KNb4O5F (P4/mmm): theory against experiment

### Lattice constant c
| source | value | notes |
|---|---|---|
| r²SCAN | 8.374 Å | calculated |
| lab | 8.377 Å | diffraction |

### Volume
| source | value | notes |
|---|---|---|
| GGA-PBEsol | 12.99 Å³/atom | calculated |
| WC | 13.05 Å³/atom | calculated |
| SevenNet-l3i5 (machine-learned potential) | 13.72 Å³/atom | calculated |
| PET-OMat-S (machine-learned potential) | 13.68 Å³/atom | calculated |
| r²SCAN | 13.2 Å³/atom | calculated |
| the RPA on the volume (on r²SCAN's orbitals) | 13.14 Å³/atom | calculated |
| GGA-PBE | 13.48 Å³/atom | calculated |
| lab | 13.15 Å³/atom | diffraction |

### Lattice constant a
| source | value | notes |
|---|---|---|
| r²SCAN | 4.161 Å | calculated |
| lab | 4.155 Å | X-ray diffraction |